{"compound": "Ti2GaP", "space_group": "Cmcm", "system": "lattice parameters set to Zr2GaP values", "method": "PBEsol", "remark": "without LO-TO splitting", "highest-frequency Γ mode without LO–TO splitting [cm^-1]": 340}
{"compound": "RuCoNiAl3", "space_group": "P3m1", "method": "SCAN", "E_f [eV per atom]": -0.79}
{"compound": "Cd4Zn3S5Te2", "space_group": "R3m", "system": "ε_biax = +0.5% in the (0001) plane", "method": "Stillinger-Weber (force field)", "lowest optical phonon frequency at Γ (imaginary shown as negative) [cm^-1]": 29.83}
{"compound": "BaAsH", "space_group": "P21/m", "method": "HSE06", "average distance from the Ba site to its 3 nearest neighbors [Å]": 2.897}
{"compound": "KLi2BP2", "space_group": "I4/mmm", "method": "HSE06", "computed band gap Eg [eV]": 2.24}
{"compound": "YNbO4", "space_group": "C2/m", "method": "PBEsol", "average volume per atom [Å3/atom]": 15.1, "expt.": "YNbO4 (C2/c): volume = 12.22 Å³/atom (diffraction)"}
{"compound": "W4GaC2As", "space_group": "P-6m2", "method": "PET-OMAD-S (machine-learned potential)", "lowest optical phonon frequency at Γ (imaginary shown as negative) [cm^-1]": 52.39}
{"compound": "BaCrNiAs2", "space_group": "I-4m2", "system": "pressure: 8 GPa", "method": "LAK", "remark": "doubtful", "net magnetization [μ_B/atom]": 0.40}
{"compound": "Mo3WN4", "space_group": "P-6m2", "system": "+1.6% strain applied along the [11-20] axis", "method": "r2SCAN", "remark": "without LO-TO splitting", "highest-frequency Γ mode without LO–TO splitting [cm^-1]": 586}
{"compound": "MgB2C2", "space_group": "I4/mcm", "method": "LDA", "lowest optical phonon frequency at Γ (imaginary shown as negative) [cm^-1]": 74.16}
{"compound": "Hf3Zr3Rh4Cu2", "space_group": "I4/mmm", "method": "r²SCAN+rVV10", "average volume per atom [Å3/atom]": 17.1}
{"compound": "CdSnGe2P4", "space_group": "I-4", "system": "on the lattice of CdZnGe2P4", "method": "HSE06", "near-Fermi-level density of states (DOS, window half-width ≈ 0.2 eV) [states/eV per atom]": 0.452}